{"compound": "hexagonal CdTe", "system": "(101̄0) surface, 15.9 Å thin film", "experimental value": "CdTe (F-43m): ionisation energy = 5.7 eV", "method": "r2SCAN+D4", "ionization energy [eV]": 5.54}
{"compound": "hexagonal ZnTe", "space_group": "P6₃mc", "system": "(112̄0) surface, 6.5 Å thin film", "experimental value": "ZnTe (F-43m): surface energy = 0.56 J/m² ((110) face, fracture energy, fracture experiments)", "method": "MACE-MPA-0 (machine-learned potential)", "specific surface energy [J/m^2]": 0.18}
{"compound": "LaScYSbO₆", "space_group": "R3", "method": "SevenNet-0 (machine-learned potential)", "maximum zone-centre vibrational frequency of the computational cell [cm^-1]": 552.9}
{"compound": "CSi5", "space_group": "P3m1", "system": "neutral Si vacancy (site 5 of 5), 24-atom cell", "method": "GGA-PBEsol", "remark": "doubtful", "density of states N(E) averaged over approximately E_F ± 0.4 eV [states/eV per atom]": 0.237}
{"compound": "face-centered cubic Cd", "experimental value": "Cd (P63/mmc): Poisson's ratio = 0.3 (polycrystal, 295 K), longitudinal speed of sound = 2.78 km/s (plate (bulk) velocity), transverse speed of sound = 1.5 km/s (293 K, isotropic solid); Cd (phase not stated): Debye temperature = 209 K (low temperature limit)", "method": "GGA-PBE", "Poisson's ratio from the Hill-averaged bulk and shear moduli": 0.441, "aggregate compressional wave velocity V_P [km s⁻¹]": 2.612, "polycrystalline shear wave velocity [km s⁻¹]": 0.851, "Debye characteristic temperature from elastic data [K]": 102.1}
{"compound": "3C-SiC", "space_group": "F4̄3m", "system": "(110) surface, hydrogen-terminated film, 9.2 Å thick", "method": "PBE0@PBE", "electron affinity (EA) [eV]": 2.47}
{"compound": "CoAg₂Cu", "space_group": "C2/m", "system": "(010) surface, 8.0 Å thin film", "method": "GGA-PBEsol", "specific surface energy [J/m^2]": 1.31}
{"compound": "YSc₂In₂N₅", "space_group": "Imm2", "method": "LDA", "remark": "doubtful", "harmonic average of the effective mass of holes over crystal directions [m₀]": 0.470}
{"compound": "NbMoSe₄", "space_group": "Pmma", "system": "sheet, 1L nanosheet", "method": "rSCAN", "work function Φ [eV]": 5.68}
{"compound": "TiHf2NbO8", "space_group": "Pmmm", "method": "LDA", "lattice constant a [Å]": 3.082, "length of lattice vector b [Å]": 6.652, "unit-cell edge length c [Å]": 6.721}
{"compound": "In₂GaAs₃", "space_group": "Cm", "method": "r²SCAN", "remark": "doubtful: the gap is so narrow that the bands may be inverted", "electron band mass [m₀]": 0.02}
{"compound": "RuCo₅", "space_group": "C2/m", "system": "(100) surface, 12.2 Å thin film", "method": "GGA-PBEsol", "DOS spin polarization near E_F [%]": -21.05, "max. atomic spin moment m_s [Bohr magnetons]": 1.745}
{"compound": "Sn2SSe3", "space_group": "P21/m", "system": "sheet, 1 layer", "method": "r2SCAN+D3(BJ)", "remark": "doubtful", "ionization energy [eV]": 6.46}
{"compound": "Mn₃Ga", "space_group": "P6₃/mmc", "system": "(0001) surface, 4.0 Å thin film", "method": "LDA", "work function Φ [eV]": 5.17}
{"compound": "rock-salt SnP", "space_group": "Fm-3m", "system": "(001) surface, 5.6 Å film", "method": "GGA-PBE", "work function Φ [eV]": 4.57}
{"compound": "Sc₂TiSiO₇", "space_group": "Cm", "system": "(010) surface, 8.7 Å thin film", "method": "GGA-PBEsol", "electron affinity (EA) [eV]": 2.50}
{"compound": "Al2InGa2P3As2", "space_group": "Cm", "method": "GGA-PBE", "formation energy [eV per atom]": -0.42}
{"compound": "CuAlTi2O6", "space_group": "R3", "system": "neutral Al vacancy, 40-atom cell", "method": "GGA-PBEsol", "mean outward relaxation of the nearest neighbours around the defect [Å]": 0.192, "maximum atomic displacement in the host lattice [Å]": 0.243}
{"compound": "ordered AlAs₀.₅Sb₀.₅", "space_group": "P4̄m2", "system": "(100) surface, 6.4 Å thin film", "method": "revTPSS", "remark": "doubtful", "work function Φ [eV]": 4.97}
{"compound": "MgGeO₃ ilmenite", "system": "(0001) surface, 9.2 Å thin film", "experimental value": "bulk MgGeO3 (Pbca): optical gap = 5.68 eV (polycrystal, 295 K, diffuse reflectance)", "method": "r²SCAN", "theoretical bandgap energy [eV]": 4.55}
{"compound": "K₂Ag₂TiTe₄", "space_group": "P4₂/mcm", "method": "r²SCAN", "remark": "doubtful", "harmonic average of the effective mass of holes over crystal directions [m₀]": 0.439}
{"compound": "SbVN₂Cl₂", "space_group": "R3m", "method": "PBE+D3(BJ)", "lattice constant a [Å]": 3.494, "unit-cell edge length c [Å]": 27.63, "ρ [g/cm³]": 4.632, "average nearest-neighbor distance ⟨d_NN⟩ [Å]": 2.244, "average spacing between neighboring layers [Å]": 9.211}
{"compound": "MoPt2-type VPt₂", "experimental value": "volume = 14.39 Å³/atom (diffraction)", "method": "PET-MAD-S 1.6 (machine-learned potential)", "atomic volume [A^3/atom]": 14.4}
{"compound": "ordered W₀.₅Mo₀.₅SeTe", "space_group": "P3m1", "system": "substitutional Bi impurity at the Te site (next to 3 W), 1 out of 8", "method": "rev-vdW-DF2", "remark": "doubtful", "total spin moment m_s of the cell [Bohr magnetons]": 0.482, "max. atomic spin moment m_s [Bohr magnetons]": 0.056}